DFT results

We ran MS-PBEl on the (110) surface of AuSn4Sb [C2/c] (11.4 Å film) and found that its electron work function is 3.9 eV.
When Ba₂SrMg (110) [P4mm, No. 99] (6.0 Å film) is calculated with MACE-MPA-0 (machine-learned potential), the surface energy σ is 0.3 J m⁻².
We ran HISS on ZrPt₆Ag [P4/mmm, No. 123] and found that its average DOS within approximately ±0.4 eV of the Fermi level is 0.596 states/eV per atom.
We ran HSE06 on Cd5ZnO6 [C2/m] and found that its atomic volume is 12 Å3/atom.
We ran BEEF-vdW on Si substituting for Ga in Ti3Zn2Ga [C2/m] (1 in 6) and found that its average DOS within approximately ±0.4 eV of the Fermi level is 0.902 states/eV per atom.
We ran r2SCAN+D3(BJ)-ATM on a Se-for-As substitution (Se_As) (site 1 of 2) in ordered GaAs₀.₇₅Sb₀.₂₅ [Pmm2, No. 25] (1 in 12) (remark: doubtful) and found that its substitution energy is 0.6 eV.
When PdAu₃In₂ [C2/m, No. 12] is calculated with PBEsol, the Debye temperature from elastic constants is 150.5 K.
We ran RPA@PBEsol on Cr₂MoCo₅ [Cmmm, No. 65] (remark: doubtful: it includes the strain energy of another functional's geometry) and found that its formation enthalpy is 0.2 eV/atom.
When CaAgCuSi₂ (100) [I-4m2, No. 119] (8.2 Å film) is calculated with SCAN+rVV10, the electron work function is 4.0 eV.
Experiment gives MgGeN2 (Pna21) a band gap of 4.28 eV (film, optical transmittance). When a Si-for-N substitution (Si_N) (site 2 of 2) in wurtzite-derived MgGeN₂ (1 in 16) is calculated with PBEsol (remark: doubtful), the calculated largest gap near EF is 0.869 eV.
When a C-for-N substitution (C_N) in YTiNO₂ [I2₁2₁2₁, No. 24] (1 in 8) is calculated with PET-OMat-S (machine-learned potential), the substitution energy is 3.8 eV.
Experimentally, KNO2 (Cm) has a volume of 18.41 Å³/atom (diffraction). When KNO2 [P21/c] is calculated with HSE06, the atomic volume is 19 Å3/atom.